Ge2Nb2O7 (C2/m, No. 12)
functional: r²SCAN
harmonic mean of the directional hole effective masses: 1.192 m0

SbAlO2S (P4mm)
functional: GGA-PBEsol
remark: without LO-TO splitting
highest-frequency Γ mode without LO–TO splitting: 603 1/cm

AlGaNSb (P-4m2, No. 115)
functional: HSE
remark: without LO-TO splitting
highest-frequency Γ mode without LO–TO splitting: 808 1/cm

Ir2ZrSc (Cmmm, No. 65)
functional: mBEEF
formation enthalpy: -0.95 eV/atom

Ba3FeBi2O9 (P-3m1)
functional: HISS
mean atomic volume: 14.5 Å3/atom

MgAs2O6 (P-31m, No. 162)
functional: SevenNet-0 (machine-learned potential)
minimum optical phonon frequency ω_min at the Γ point (imaginary modes negative): 181.6 1/cm

CsKGaCl5 (Imm2)
functional: r²SCAN
theoretical density: 2.688 g/cm3
average distance from each atom to its closest neighbor: 2.583 angstrom
cell parameter a: 7.347 angstrom
b-axis length: 7.451 angstrom
c-axis length: 9.456 angstrom
mean interatomic distance between cesium and its 10 nearest neighbouring atoms: 3.581 angstrom

ZnCd5S5Se (P3m1, No. 156)
functional: DD-RSH-CAM
calculated smallest direct gap: 2.745 eV

FeHfS2 (P-31m, No. 162)
functional: HSE
remark: not the ground state; doubtful: the cell and its end members may not have kept one structure
E_mix (ref. HfS and FeS, both P63/mmc): -209.0 meV per atom

Zn3Cd3S2Se4 (P3m1, No. 156), -1.6% uniaxial strain along [1-100]
functional: M06-SX
calculated smallest direct gap: 1.824 eV

Ag2KCsO4 (C2, No. 5), -1% biaxial strain in the (001) plane
functional: HSE
calculated electronic band gap: 2.85 eV

MoHgInF6 (P312), on the lattice of MoZnInF6
functional: r2SCAN+rVV10
maximum atom-resolved spin moment: 1.954 Bohr magnetons

PtSnHfS6 (P3m1, No. 156)
functional: r2SCAN+D3(BJ)
formation enthalpy: -1.00 eV/atom

Ga2Al3N5 (R3m), -3.6% biaxial strain in the (0001) plane
functional: DFT-LDA
calculated smallest direct gap: 3.235 eV
observed: Al0.6Ga0.4N (alloy, wurtzite, P63mc): band gap 4.72 eV (film, 295 K, optical transmission)

Ga3InAs3P (Pm, No. 6)
functional: r²SCAN
mean atomic volume: 23.5 Å3/atom

Ga6P2AsSb3 (P3m1, No. 156), +3.6% uniaxial strain along [0001], other dimensions held
functional: GGA-PBEsol
remark: without LO-TO splitting
highest-frequency Γ mode without LO–TO splitting: 327 1/cm